DFT results

Ge₂Si in #12, point defect Mn_Si (next to 4 Ge), 12.5% Mn by r2SCAN -> calculated gap between the highest occupied and lowest unoccupied levels 0.000 eV
Sc₂Ge₂S₅ in #164, 2D sheet, 2 layers by LDA -> ionization energy 6.03 eV
GaInSSe in #160 by PBE+D3(BJ) -> a-axis lattice constant 3.819 Å, c 23.98 Å
SnZnAsP in #9 by r²SCAN+rVV10 -> calculated smallest direct gap 0.798 eV
YInN2 in I41/amd, (001) surface, 7.0 Å film by PBE (remark: doubtful: it includes the strain energy of another functional's geometry) -> surface energy γ 0.87 J/m^2
(1 0 0) CoRuGeSi surface in #4, 9.3 Å film by PBEsol -> average nearest-neighbor distance 2.357 Å, slab thickness d between the centres of the outermost atoms 7.635 Å, minimum interatomic distance 2.306 Å
chalcopyrite lithium indium telluride by PBEsol -> a-axis lattice constant 6.415 Å, c 12.60 Å [expt.: a = 6.398, c = 12.46 Å]
Pt₃SiGe in #63 by PBE -> crystallographic density Dx 14.20 g cm⁻³, average nearest-neighbor distance 2.514 Å, a-axis lattice constant 3.523 Å, b 12.08 Å, c 7.541 Å, Ge–neighbour distance averaged over the 7 closest atoms 2.659 Å
(1 0 0) GeSi₅ surface in #44, 3.9 Å film, hydrogen-capped by PBEsol -> ionization energy 5.00 eV
(101̄0) wurtzite gallium nitride surface in #186, 8.3 Å film by PBE0@PBE -> calculated band gap Eg 3.57 eV [expt.: bulk GaN (2H, P63mc): band gap = 3.39 eV (direct)]
GeSi₃ in #156, point defect Hᵢ×, 48-atom cell by LDA (remark: doubtful) -> cell spin magnetic moment 0.002 Bohr magnetons, largest on-site spin moment 0.000 Bohr magnetons
Ga₃As₂Sb in #156, point defect C_As (site 2 of 2), 25% C by r2SCAN -> a-axis lattice constant 3.946 Å, c 10.09 Å, ⟨d⟩ from the doped site to its 4 NNs 2.218 Å, ΔV/V (per-atom volumes) -8.455 %
SnSi₃O₈ in #65, point defect As_O (next to 3 Si), 1 in 32 by revPBE+D3(BJ) -> cell spin magnetic moment 1 Bohr magnetons, largest on-site spin moment 1.090 Bohr magnetons
(112̄0) ZnHgMgS₃ surface in #156, 6.0 Å film by PBEsol -> surface energy γ 0.44 J/m^2
Ge₅Si₂C₅ in #6, point defect v_C× (site 5 of 5), 24-atom cell, from the pure elements by PBEsol -> E_f 0.65 eV
(1 1 0) Ru₂CrLi surface in #225, 8.2 Å film by MACE-MPA-0 (machine-learned potential) -> surface energy γ 1.78 J/m^2